Computed values

r²SCAN+U shifted to the HSE06 gap run on FeRaO3 (R3m, no. 160) finished: RI at 589 nm (polarization ⊥ c) = 2.98, refractive index at 589 nm for light polarized along c = 3.00
r²SCAN run on Ga9Ag2Sr3 (Immm, no. 71) finished: width of the photon-energy range with hyperbolic dispersion = 0.00 eV, average interband ε₂ between 800 and 2500 nm = 39
r²SCAN run on Al7Pd2Y3 (R-3m, no. 166) finished: average Bader volume of Y = 16.7 Å^3, average Bader volume of Pd = 27.0 Å^3, average Bader volume of Al = 17.4 Å^3
r²SCAN run on Al17O21N3 (P1, no. 1) finished: density of states effective mass for electrons = 0.39 m_e, electron effective density of states (Nc) at 300 K = 6.2e+18 cm⁻³, gap to the next-higher conduction band = 1.60 eV, effective hole mass = 9.5 m_e, hole DOS effective mass = 11 m_e, 300 K effective density of valence-band states N_V = 9.4e+20 cm⁻³
r²SCAN run on CrVMo2O6 (R3) finished: Weiss constant θ = -516 K
r²SCAN+SOC run on CsPbBrCl2 (P4/mbm) finished: r2SCAN gap with SOC = 1.41 eV [expt.: CsPbBrCl2 (alloy, Pnma): band gap = 2.88 eV]
r²SCAN+U run on W3RbCl9 (P-3, no. 147) finished: m_h* (ab plane) = 7.1 m_e, hole effective mass along the c axis = 5.1 m_e
r²SCAN run on UK4O5 (P-1, no. 2) finished: minimum uranium–oxygen bond distance d_min = 2.03 Å, minimum potassium–oxygen bond distance d_min = 2.62 Å
r²SCAN run on Mg2SeS (R-3m, no. 166) finished: m_e* in the ab plane = 0.33 m_e, electron mass parallel to the c-axis = 0.34 m_e
r²SCAN+U run on VMgSiO5 (Cc, no. 9) finished: V 3d orbital occupancy per atom = 2.9, DOS-weighted average of E − E_VBM over occupied V 3d states = -3.61 eV, Si 3p orbital occupancy per atom = 0.9, DOS-weighted average of E − E_VBM over occupied Si 3p states = -5.62 eV, O 2p orbital occupancy per atom = 5.1, DOS-weighted average of E − E_VBM over occupied O 2p states = -4.02 eV
r²SCAN run on TaSiAs (P4/nmm, no. 129) finished: As 4p orbital occupancy per atom = 3.5, centre of gravity of the occupied As 4p states with respect to the Fermi energy = -3.98 eV
r²SCAN run on C7H8ClN3O4S2 (P21) finished: r2SCAN-calculated gap in the absence of spin-orbit effects = 3.50 eV
r²SCAN shifted to the HSE06 gap+SOC run on Li2PbGeS4 (I-42m) finished: refractive index in the long-wavelength limit = 2.64, clamped-ion dielectric permittivity ε(∞) = 6.95, refractive index n (λ = 589 nm) = 3.02, long-wavelength refractive-index anisotropy = 0.015, Δn(589 nm) = 0.107, photon energy hν at the 1 per micron onset of direct absorption = 2.22 eV
r²SCAN run on Cu2Pd3O8 (C2/m) finished: average on-site plus induced spin moment μ_s per Cu = 0.83 μB
r²SCAN+rVV10 run on C16H32N2O9 (C2, no. 5) finished: bulk-to-shear modulus ratio = 1.92, longitudinal sound velocity = 4.96 km/s, S-wave velocity V_S = 2.75 km/s, average sound velocity = 3.06 km/s, Debye temperature T_D = 476 K, theoretical minimum κ_L = 1.6 W m-1 K-1
r²SCAN+U run on Ni2SrTl3F9 (P-3m1, no. 164) finished: distance to the convex hull = 32 meV atom⁻¹, theoretical density = 6.94 g cm⁻³, DFT+SOC formation energy = -2.488 eV atom⁻¹
r²SCAN+U run on Ni2BiTbO6 (R3, no. 146) finished: density of states effective mass for electrons = 0.45 m_e, electron effective density of states (Nc) at 300 K = 7.6e+18 cm⁻³, ΔE to next CB (same spin) = 2.82 eV, exchange splitting between the conduction band minima of the two spin channels = 0.01 eV, effective hole mass = 6.0 m_e, hole DOS effective mass = 9.9 m_e
r²SCAN run on Ta2VB2 (P4/mbm) finished: B_0 = 278 GPa
r²SCAN run on Ir2Nd2O7 (Fd-3m, no. 227) finished: bulk modulus −V(∂P/∂V) = 201 GPa
r²SCAN+rVV10 run on CuCs4O2 (C2/m, no. 12) finished: minimum copper–oxygen bond distance d_min = 1.80 Å, minimum cesium–oxygen bond distance d_min = 2.92 Å
r²SCAN+rVV10 run on C16H20AuN4NaO4S6 (P-1) finished: formation energy per atom = -0.21 eV atom⁻¹
r²SCAN run on Ni2LaCaGe4 (Amm2, no. 38) (remark: metallic, and in good metals electrons carry most of the heat) finished: bulk-to-shear modulus ratio = 1.88, longitudinal sound velocity = 4.94 km/s, S-wave velocity V_S = 2.76 km/s, average sound velocity = 3.07 km/s, Debye temperature T_D = 343 K, theoretical minimum κ_L = 0.82 W m-1 K-1
r²SCAN+U+rVV10 run on N3H11VCl5 (Pnma, no. 62) finished: Cl 3p orbital occupancy per atom = 5.6, DOS-weighted average of E − E_VBM over occupied Cl 3p states = -2.19 eV
r²SCAN run on Ga5Ru2Ba2 (P4/mmm, no. 123) finished: interband ε_2 at 3 eV = 11, interband ε_2 at 5 eV = 8.5
r²SCAN+rVV10 shifted to the HSE06 gap run on NbCs2I4Cl2 (I4/mmm, no. 139) finished: refractive index in the long-wavelength limit = 2.02, clamped-ion dielectric permittivity ε(∞) = 4.09, refractive index n (λ = 589 nm) = 2.14, long-wavelength refractive-index anisotropy = 0.058, Δn(589 nm) = 0.084, photon energy hν at the 1 per micron onset of direct absorption = 2.78 eV
r²SCAN run on W3Mo3B4 (Amm2) finished: orbital-resolved DOS at E_F for W 5d (eV⁻¹ per W atom) = 0.61, orbital-resolved DOS at E_F for Mo 4d (eV⁻¹ per Mo atom) = 0.69, orbital-resolved DOS at E_F for B 2p (eV⁻¹ per B atom) = 0.11
r²SCAN+rVV10 run on Ba6S5Cl (C2/m, no. 12) finished: V/N = 32.3 A^3/atom
r²SCAN+U+rVV10 run on Co2SeO3Cl2 (P2_1/m, no. 11) finished: average net Bader charge per Co atom = 1.37 e, average net Bader charge per Se atom = 2.11 e, average net Bader charge per Cl atom = -0.66 e, average net Bader charge per O atom = -1.18 e
r²SCAN run on AcRuGeN (P4/nmm) finished: formation energy per atom = -0.87 eV atom⁻¹
r²SCAN run on AuPdTa3 (I4mm, no. 107) finished: rigidity modulus = 76.3 GPa, Young's modulus = 204 GPa, Poisson's ratio σ = 0.34, theoretical density = 16.4 g cm⁻³, bulk modulus −V(∂P/∂V) = 212 GPa, A_U = 0.99
r²SCAN run on SnAg3Sc4 (P4/mmm, no. 123) finished: unscreened Drude plasma frequency ħω_p = 3.08 eV, lowest of the three principal unscreened plasma energies = 3.01 eV, energy of the lowest-lying plasmon = 12.39 eV, localized surface plasmon resonance quality factor −ε_1/ε_2 at 633 nm = 0.03, fraction of incident sunlight absorbed by an opaque specimen = 49 %, luminous transmittance T_lum for a 10 nm thin film = 37 %
r²SCAN+U run on MnBe2Cl6 (C2/c, no. 15) finished: energy offset ΔE to the next same-spin valence band = 0.09 eV